At the PET-MAD-S 1.6 (machine-learned potential) level, LuMoO4F (P-1) shows a mean atomic volume of 15.8 Å³/atom.
According to r²SCAN, tetragonal YNbO4 (I41/a) has a mean atomic volume of 12.4 Å³/atom. Measurements on YNbO4 (C2/c) find a volume of 12.36 Å³/atom (diffraction).
At the HISS level, Sc4AsP2Te (Cmmm) shows a mean atomic volume of 20.6 Å³/atom.
According to SG4, HfTaIr2 (Pm) has a mean atomic volume of 16.7 Å³/atom.
According to r²SCAN, Al3B2As5 (I-4m2) has a mean atomic volume of 19.0 Å³/atom.
At the GGA-PBEsol level, Ta2WC2Si (I4mm) shows a mean atomic volume of 13.2 Å³/atom.
At the GGA-PBEsol level, GaAl4As5 (I-4m2) shows a mean atomic volume of 22.8 Å³/atom.
At the optB88-vdW level, Zr4TiZn (P4/mmm) shows a mean atomic volume of 20.5 Å³/atom.
At the vdW-DF2 level, PoSe2 (C2/m) shows a mean atomic volume of 33.5 Å³/atom.
At the GGA-PBEsol level, Cd5Sn3Se8 (R-3m) shows a mean atomic volume of 23.8 Å³/atom.
At the SevenNet-l3i5 (machine-learned potential) level, GaB2P2Sb (P3m1) (pressure: 5 GPa) shows a mean atomic volume of 15.6 Å³/atom.
According to AM05, CsLiS (P4/nmm) has a mean atomic volume of 26.1 Å³/atom.